With PET-OMat-S (machine-learned potential), we obtain for PtCu3 (R-3m, No. 166) (in the unit cell of Cu3Ni) (remark: without LO-TO splitting) a highest Γ-point phonon frequency of 314 cm⁻¹.
Measurements on unstrained ZnS (F-43m) find a highest zone-centre phonon of 277 cm⁻¹ (Raman scattering at room temperature). Calculations on 8H-zinc sulphide ((11-20) in-plane biaxial strain of +0.8%) with r2SCAN (remark: without LO-TO splitting) yield a highest Γ-point phonon frequency of 338 cm⁻¹.
Calculations on Ni4ZrTi2Sb4 (I-42m, No. 121) (under +4.5% shear between [100] and [001]) with r2SCAN (remark: without LO-TO splitting) yield a highest Γ-point phonon frequency of 275 cm⁻¹.
With PBEsol, we obtain for Sr4CoCuAg2N2 (I4/mmm) (remark: without LO-TO splitting) a highest Γ-point phonon frequency of 762 cm⁻¹.
Calculations on Ba3SrTa2O9 (P-3m1) with HSE06 (remark: without LO-TO splitting) yield a highest Γ-point phonon frequency of 850 cm⁻¹.
With PBEsol, we obtain for BiNa3S4 (I-42m, No. 121) (in the unit cell of Ag3BiS4) (remark: without LO-TO splitting) a highest Γ-point phonon frequency of 368 cm⁻¹.
As measured, unstrained SiC (3-layer polytype, F-43m) has a highest zone-centre phonon of 795 cm⁻¹ (Raman). Calculations on 4H-silicon carbide (P63mc, No. 186) (under +3% shear between [0001] and [1-100]) with PET-OMat-S (machine-learned potential) (remark: without LO-TO splitting) yield a highest Γ-point phonon frequency of 902 cm⁻¹.
Calculations on Sc2As2STe5 (R3m, No. 160) with r2SCAN+rVV10 (remark: without LO-TO splitting) yield a highest Γ-point phonon frequency of 290 cm⁻¹.
With PBEsol, we obtain for AlMgBa (I4/mmm, No. 139) (uniaxial strain ∥ [110]: +1%) (remark: without LO-TO splitting) a highest Γ-point phonon frequency of 292 cm⁻¹.
Calculations on ScLuLa6O2 (Fm-3m, No. 225) (+1% biaxial strain in (001), no Poisson relaxation) with MACE-MPA-0 (machine-learned potential) (remark: without LO-TO splitting) yield a highest Γ-point phonon frequency of 271 cm⁻¹.
Calculations on LiMgSeI (R3m) with PBEsol (remark: without LO-TO splitting) yield a highest Γ-point phonon frequency of 384 cm⁻¹.
With vdW-DF-cx, we obtain for ZnAu3 (P4/mmm, No. 123) (remark: without LO-TO splitting) a highest Γ-point phonon frequency of 176 cm⁻¹.
Calculations on Cu3Au-type Ir3Zr with PET-OMAD-S (machine-learned potential) (remark: without LO-TO splitting) yield a highest Γ-point phonon frequency of 209 cm⁻¹.
With r2SCAN, we obtain for Al4N3Sb (Pm, No. 6) (remark: without LO-TO splitting) a highest Γ-point phonon frequency of 800 cm⁻¹.
With GAM, we obtain for Pb2La (I41/amd, No. 141) (remark: without LO-TO splitting) a highest Γ-point phonon frequency of 114 cm⁻¹.
With HSE06, we obtain for Zn3Mg3S2Se4 (Cm, No. 8) (uniaxial strain ∥ [010]: -1%) (remark: without LO-TO splitting) a highest Γ-point phonon frequency of 350 cm⁻¹.
Calculations on Mo3TiCN3 (Pm-3m, No. 221) with SevenNet-l3i5 (machine-learned potential) (remark: without LO-TO splitting) yield a highest Γ-point phonon frequency of 399 cm⁻¹.
In experiments on unstrained GaSb (zinc blende, F-43m), the highest zone-centre phonon is 225.6 cm⁻¹ (Raman scattering). With PBEsol, we obtain for gallium antimonide (+2% biaxial strain in (001), no Poisson relaxation) (remark: without LO-TO splitting) a highest Γ-point phonon frequency of 209 cm⁻¹.
Calculations on ZnCd2MgO4 (R3m, No. 160) (under +3.6% shear between [0001] and [11-20]) with MACE-MPA-0 (machine-learned potential) (remark: without LO-TO splitting) yield a highest Γ-point phonon frequency of 556 cm⁻¹.
With PET-OMat-S (machine-learned potential), we obtain for Zn4Cu3Au (P4/mmm, No. 123) (under +3% shear between [100] and [001]) (remark: without LO-TO splitting) a highest Γ-point phonon frequency of 204 cm⁻¹.
Calculations on Ga5In3Sb8 (R3m, No. 160) with r2SCAN (remark: without LO-TO splitting) yield a highest Γ-point phonon frequency of 216 cm⁻¹.
With PBEsol, we obtain for BiAlZn2O6 (R3, No. 146) (remark: without LO-TO splitting) a highest Γ-point phonon frequency of 629 cm⁻¹.
Calculations on dihafnium sulfide (P63/mmc, No. 194) with PBEsol (remark: without LO-TO splitting) yield a highest Γ-point phonon frequency of 326 cm⁻¹.
In experiments on KN3 (I4/mcm), the highest zone-centre phonon is 2002 cm⁻¹ (infrared). With r2SCAN+D3(BJ)-ATM, we obtain for potassium azide (R-3m, No. 166) (remark: without LO-TO splitting) a highest Γ-point phonon frequency of 2151 cm⁻¹.
With r2SCAN, we obtain for Hg7S3SeTe3 (R3m, No. 160) (remark: without LO-TO splitting) a highest Γ-point phonon frequency of 264 cm⁻¹.
Calculations on CsKBr2 (R-3m) (at 1 GPa) with HSE12 (remark: without LO-TO splitting) yield a highest Γ-point phonon frequency of 125 cm⁻¹.
Calculations on ZnMnSe2 (P-4m2, No. 115) with rVV10 (remark: not the ground state; without LO-TO splitting) yield a highest Γ-point phonon frequency of 219 cm⁻¹.
Calculations on CdMg3O4 (Pmmm, No. 47) with r2SCAN (remark: without LO-TO splitting) yield a highest Γ-point phonon frequency of 596 cm⁻¹.
With r2SCAN, we obtain for BiLaO2I2 (P4mm, No. 99) (remark: without LO-TO splitting) a highest Γ-point phonon frequency of 455 cm⁻¹.
Calculations on InCu2Y2 (Immm, No. 71) with PBEsol (remark: without LO-TO splitting) yield a highest Γ-point phonon frequency of 204 cm⁻¹.
Calculations on GaInTe2 (P3m1, No. 156) with PET-OMat-S+D3(BJ) (machine-learned potential) (remark: without LO-TO splitting) yield a highest Γ-point phonon frequency of 240 cm⁻¹.
Calculations on Zn6Nb2Sc (P6/mmm, No. 191) with PET-OMat-S (machine-learned potential) (remark: without LO-TO splitting) yield a highest Γ-point phonon frequency of 248 cm⁻¹.